First-principles data

Within r2SCAN+rVV10, Ag₃PS₄ [Pmn2₁] is found to have a calculated E_gap of 1.58 eV. In experiments on Ag3PS4 (Pmn21), the band gap is 2.43 eV (powder, diffuse reflectance).
LuBi15Zr16O56 [R-3m] was studied in DFT-r2SCAN, where its magnetization M equals 0.00 μB per atom.
CdP4 [P21/c] was studied in DFT-HSE06, where its calculated E_gap equals 0.95 eV. Experimentally, it has a band gap of 0.91 eV.
Within DFT-r2SCAN, C14 TaMn₂ is found to have a volume per atom of 14.2 Å³ per atom. In experiments on it, the volume is 13.26 Å³/atom (diffraction).